DFT results

| Compound | Symmetry | Method | Remark | Result | measured |
|---|---|---|---|---|---|
| hexagonal CdSb2O6 | P63/mcm, hexagonal | r²SCAN | - | atomic volume 13.2 Å^3/atom | - |
| monoclinic Sr3BaSbI5 | P2/m, monoclinic | HSE | - | calculated minimum direct band gap 1.79 eV | - |
| Heusler ZnNi2Ge | - | r²SCAN | - | density ρ 8.99 g/cm³; E_compound − E_competing phases 48 meV/atom; energy of cohesion 3.87 eV per atom; D(EF) 0.44 per eV per atom | - |
| rhombohedral Eu7O9H4 | R-3m, rhombohedral | GGA-PBE | - | net spin moment 2.45 Bohr magnetons per atom | - |
| tetragonal Ag2CsPO4 | I-42m, tetragonal | HSE | - | atomic volume 16.1 Å^3/atom | - |
| stangersite (SnGeS3) | P21/c | GGA-PBE | - | atomic volume 27.9 Å^3/atom | volume 24.47 Å³/atom (diffraction) |
| hexagonal Co11Ce3B4 | P6/mmm, hexagonal | GGA-PBE | - | largest atom-resolved magnetic moment 1.44 μ_B; saturation magnetic polarisation Js 0.23 T; Fermi-level spin polarization magnitude 58 % | saturation moment per atom 0.271 μB (20 K, neutron diffraction) |
| Sm2RhCd | Fm-3m | GGA-PBE | 4f moments left out | net spin moment 0.00 Bohr magnetons per atom | - |
| orthorhombic AgNi2Mg2Gd4 | Cmmm, orthorhombic | r²SCAN | - | density ρ 6.82 g/cm³; energy of cohesion 3.74 eV per atom; D(EF) 0.874 per eV per atom | - |
| monoclinic Np2RbO6 | P21/m, monoclinic | r²SCAN | - | enthalpy of formation -3.00 eV per atom | - |
| orthorhombic CrCoLiF6 | Cmmm, orthorhombic | r²SCAN+U | - | density ρ 3.91 g/cm³; E_compound − E_competing phases 15 meV/atom | - |
| tetragonal CoScC2 | P4/nmm, tetragonal | r²SCAN+rVV10 | - | density ρ 5.35 g/cm³; E_compound − E_competing phases 2 meV/atom; energy of cohesion 6.53 eV per atom; D(EF) 0.11 per eV per atom | - |